Calculations on a neutral vacant Ga site in LiAg₂Ga [Fm-3m, #225] (32-atom simulation cell, with respect to the elemental phases) with GGA-PBEsol yield a defect formation energy of 1.57 eV.
With LDA, we obtain for neutral interstitial H in Ga₂PSb [R3m, #160] (cell size N_atoms = 28) a density of states within about 0.4 eV of the Fermi level of 0.131 states/eV per atom.
Calculations on B substituting for Ge in BaGeF6 [R-3m] (under +1.6% of biaxial strain in the (0001) plane, 1 in 4) with PBE+D3(BJ) yield a calculated widest gap near the Fermi level of 5.202 eV and a calculated gap between filled and empty levels of 0.000 eV.
Calculations on Fe₃Co [Immm, #71] with r²SCAN yield a net moment of 2.43 μB per atom. When Fe0.75Co0.25 (alloy, Im-3m) is measured, the saturation moment per atom is 2.45 μB (magnetization).
With GGA-PBE, we obtain for TaW₃ (0001) [R-3m, #166] (d_slab = 5.6 Å) a work function of 4.02 eV.
Calculations on a Sn atom occupying an As lattice site in Ga₂AsBi [R3m, #160] (1-in-13 replacement) with LDA yield a substitution energy of 0.32 eV.
With HSE06, we obtain for the (11-20) surface of MgGeN2 [P3m1] (8.0 Å film) an ionization potential of 5.71 eV.
With LDA, we obtain for bcc iron [Im-3m, #229] an elastic constant C12 of 190.8 GPa, an elastic constant C44 of 133.3 GPa, a Poisson's ratio (Hill average) of 0.306, a longitudinal speed of sound in a polycrystal of 6.670 km/s, a transverse speed of sound in a polycrystal of 3.526 km/s and an elastic Debye temperature of 534.4 K. When it is measured, the C12 is 135 GPa (α, single crystal, 298 K), the C44 is 114 GPa (single crystal, 300 K), the Poisson's ratio is 0.28 (α, 293 K), the longitudinal speed of sound is 5.85 km/s (polycrystal, 293 K), the transverse speed of sound is 3.25 km/s (298 K, isotropic average from elastic moduli) and the Debye temperature is 470 K (α, bulk).
Calculations on a (001) film of MgHg2 (about 14 Å thick (on the ordered crystal's own axes), with Ag for the outermost Hg) with r²SCAN yield a density of states within about 0.2 eV of the Fermi level of 0.374 states/eV per atom.
With GGA-PBE, we obtain for a neutral vacant In site (site 2 of 2) in In₂AlSb₃ [P3m1, #156] (24-atom simulation cell, with respect to the elemental phases) (remark: doubtful: it includes the strain energy of another functional's geometry) a defect formation energy of 1.43 eV.
Calculations on As substituting for C (site 4 of 4) in GeSi3C4 [P3m1] (1 in 16) with GGA-PBEsol yield a lattice constant a of 3.163 Å, a lattice constant c of 10.35 Å, a mean distance from the doped site to its 4 nearest neighbours of 2.240 Å and a change in volume per atom of 4.738 %.
With GGA-PBEsol, we obtain for the (10-10) surface of wurtzite AlP [P63mc] (10.0 Å film) a calculated smallest direct gap of 1.832 eV. In the lab, bulk AlP (zincblende, F-43m) shows a smallest direct gap of 3.62 eV (298 K).
With r2SCAN+rVV10, we obtain for TiAl₄ (100) [C2/m, #12] (d_slab = 7.2 Å) a work function of 4.51 eV.
Calculations on the (001) surface of rock-salt LiCl [Fm-3m] (15.4 Å film) with r2SCAN+D3(BJ) yield an electron affinity of 0.58 eV.
With GGA-PBEsol, we obtain for BaTaO₃ [Pm-3m, #221] a volume of 13.6 Å³ per atom.
Calculations on BaMg2Pb2 [P4/nmm] with GGA-PBEsol yield a volume of 29.8 Å³ per atom. When it is measured, the volume is 30.27 Å³/atom (diffraction).